C40 chromium disilicide (P6222, no. 180), at 3 GPa | HSE | theoretical band gap: 1.23 eV [observed: CrSi2 (hexagonal C40, P6222) at ambient pressure: band gap 0.4 eV (quoted from earlier experiments)]
inverse Heusler Mn2CoGe (F-43m) | DFT-LDA | theoretical band gap: 0.00 eV
ZnCdCu2F8 (Cccm, no. 66) | GGA-PBE | largest local spin magnetic moment μ_spin: 0.709 μ_B | relative energy E_rel (reference: I422 ordering): -1.884 meV per atom
strontium cerate (SrCeO3) (P3m1, no. 156) | PBE+D3 | V/N: 15.4 Å³/atom
FeCo2O4 (Fd-3m, no. 227) | PET-OMat-S (machine-learned potential) (remark: without LO-TO splitting) | highest phonon wavenumber at q = 0 (without LO–TO splitting): 1060 cm-1
413 MAX phase Ti4AlN3, +2% biaxial strain in the (0001) plane | WC | elastic strain energy: 12.63 meV per atom | average of the two in-plane principal stresses (tension taken as positive): 8.854 GPa
MgSnN2 (R3m) | AM05 | G_Hill: 51.37 GPa | isotropic Young's modulus in the Voigt–Reuss–Hill (VRH) scheme: 133.9 GPa | C11: 209.3 GPa | C12: 85.77 GPa | C13: 53.84 GPa | C33: 215.2 GPa
B1 aluminum nitride | r²SCAN | V/N: 8.2 Å³/atom [observed: AlN (P63mc): volume 10.43 Å³/atom (diffraction)]
WMo3S4Se4 (Pm, no. 6), -1% biaxial strain in the (001) plane | GFN1-xTB (tight binding) (remark: doubtful: it relaxed to a cell whose proportions differ from the given one's by over 8%) | CBM effective mass: 0.90 m_e
zinc metatitanate (ZnTiO3) (Pna21, no. 33) | rigid-ion Morse (force field) (remark: doubtful; without LO-TO splitting) | highest phonon wavenumber at q = 0 (without LO–TO splitting): 815 cm-1
Al6Se7 (P21/m, no. 11) | GGA-PBEsol | V/N: 20.6 Å³/atom
KMo2O4 (Fd-3m) | DFT-LDA (remark: not the ground state; doubtful) | electronic density of states near the Fermi level (within about 0.4 eV): 1.062 states/eV per atom | spin polarisation of the electronic states near the Fermi level: 24.82 %